First-principles data

orthorhombic tungsten trioxide (space group #60), P = 3 GPa; HSE06 hybrid DFT; lattice constant a: 7.351 Å; lattice constant b: 7.644 Å; lattice constant c: 7.433 Å; density: 7.374 g/cm³; change in volume: -5.445 %; vs lab value: WO3 (rhombic, Pbcn) at ambient pressure: density = 7.16 g/cm³
LaCdSi (space group Cmcm); r²SCAN+rVV10; volume: 24.8 Å³/atom
monoclinic In₂SiGeO₇ (space group #4); r²SCAN+D3(BJ); mean electron mass: 0.32 m_e
tetragonal MgCuAgSiTe₄ (space group #82), in the AgCuCdSiTe₄ lattice; PET-OMat-S (machine-learned potential) (remark: without LO-TO splitting); top optical phonon: 335 cm-1
orthorhombic Al₃AgY₄ (space group #47); TPSS; energy of formation: -0.40 eV/atom
MgZrNi2 (space group Immm); HISS; volume: 14.9 Å³/atom
trigonal B₆Sb₅P (space group #157), shear strain of +4.5% between the [112̄0] and [0001] directions; r²SCAN+D3(BJ)-ATM; energy relative to the unstrained cell: 8.982 meV/atom; shear stress: 3.835 GPa
β-cristobalite silica (space group #122), shear strain of +4.5% between the [110] and [001] directions; HSE06 hybrid DFT; mean distance to the nearest neighbour: 1.610 Å; shortest distance from Si to its first shell of neighbours: 1.610 Å; longest distance from Si to its first shell of neighbours: 1.611 Å
delafossite silver aluminate (space group #166), P = 3 GPa; PET-OMAD-S (machine-learned potential) (remark: without LO-TO splitting); top optical phonon: 699 cm-1; vs lab value: AgAlO2 (3-layer polytype, R-3m) at ambient pressure: highest zone-centre phonon = 711 cm⁻¹ (powder, Raman)
tetragonal MnV₂ (space group #139); optB88-vdW; volume: 12.2 Å³/atom
hexagonal SnTaCu (space group #194); TM; density of states within about 0.2 eV of the Fermi level: 0.833 states/eV per atom
tetragonal YMg₂Sr (space group #123); MACE-MPA-0 (machine-learned potential); elastic constant C44: 24.57 GPa; Poisson's ratio (Hill average): 0.250
Hf4SnC2Se (space group P-6m2); r2SCAN meta-GGA; resistivity from phonons at 300 K (in the basal plane): 15.24 μΩ cm; electron-phonon coupling constant λ: 0.340; electrons' mean free path at 300 K: 9.510 nm
hexagonal CoIrNb (space group #194), +1.2% [112̄0] uniaxial strain; PET-OMat-S (machine-learned potential); volume: 14.2 Å³/atom
orthorhombic ScYB₄ (space group #47), superlattice period 1 + 1; r2SCAN meta-GGA; electron-phonon coupling constant λ: 0.377; electrons' mean free path at 300 K: 9.894 nm
Sr6AsN (space group C2/m), -3% uniaxial strain along [100]; PBEsol+D3(BJ); density of states within about 0.2 eV of the Fermi level: 0.833 states/eV per atom
orthorhombic Zn₇S₃Te₄ (space group #44), shear strain of +3% between the [001] and [100] directions; DFT (PBEsol); lowest optical phonon at the zone centre (negative if imaginary): 36.52 cm⁻¹
tetragonal Al₂Ni₃AgHf₂ (space group #115); DFT (PBEsol); volume: 14.6 Å³/atom
tetragonal YLaSbC₂ (space group #107), in the LaYSbO₂ lattice; HSE06 hybrid DFT; density of states within about 0.2 eV of the Fermi level: 0.699 states/eV per atom
orthorhombic SnGe₃Si (space group #44); DFT (PBEsol); density of states within about 0.2 eV of the Fermi level: 0.043 states/eV per atom; shear modulus (Hill average): 40.06 GPa; Young's modulus (Hill average): 99.51 GPa; Poisson's ratio (Hill average): 0.242; Vickers hardness (empirical estimate): 6.049 GPa; longitudinal speed of sound in a polycrystal: 4.864 km/s
HfZrTaNb5S12 (space group P1); LC-ωPBE; calculated band gap: 5.67 eV
rhombohedral Pb₃Mg₂S₃Se₂ (space group #166), under biaxial strain of +2% in the (101̄0) plane; HSE06 hybrid DFT; volume: 24.6 Å³/atom
Mn2FeNi (space group Pmm2), at 2 GPa; DFT (PBEsol); lowest optical phonon at the zone centre (negative if imaginary): 150.0 cm⁻¹
Ba3ZnO4 (space group R-3c); EV93; hole mass (harmonic mean over directions): 1.136 m_e
tetragonal ZrKCs₂OH₅ (space group #107), -1% [100] uniaxial strain; HSE06 hybrid DFT; calculated smallest direct gap: 3.739 eV
cubic HfAg₃LiSe₄ (space group #215); LDA+U; static permittivity: 9.1
rhombohedral Zn₃Cd₄S₅Te₂ (space group #160), under biaxial strain of -0.5% in the (0001) plane; HISS; calculated smallest direct gap: 0.785 eV; energy relative to the unstrained cell: 0.435 meV/atom; mean in-plane stress, positive in tension: -0.547 GPa
tetragonal CuAgPS₄ (space group #82), under biaxial strain of -3% in the (001) plane; r²SCAN+rVV10; density of states within about 0.2 eV of the Fermi level: 0.803 states/eV per atom; energy relative to the unstrained cell: 3.946 meV/atom; mean in-plane stress, positive in tension: -0.788 GPa
smithsonite (zinc carbonate), under biaxial strain of -2% in the (112̄0) plane; HSE06+BSE; binding energy of the lowest direct exciton: 1.562 eV; energy of the lowest bright exciton: 6.041 eV; refractive index at 589 nm with excitons: 1.846; vs lab value: unstrained ZnCO3 (R-3c): refractive index = 1.7
tetragonal TiZnCu₂S₄ (space group #121); N12 (remark: doubtful); static permittivity: 13.3
orthorhombic Ga₆P₃As₂Sb (space group #25); GFN1-xTB (tight binding); volume: 24.0 Å³/atom
rhombohedral Ni₂Ti₂GeSi (space group #160), in the Ti₂Pt₂GeSi lattice; HSE06 hybrid DFT (remark: without LO-TO splitting); top optical phonon: 280 cm-1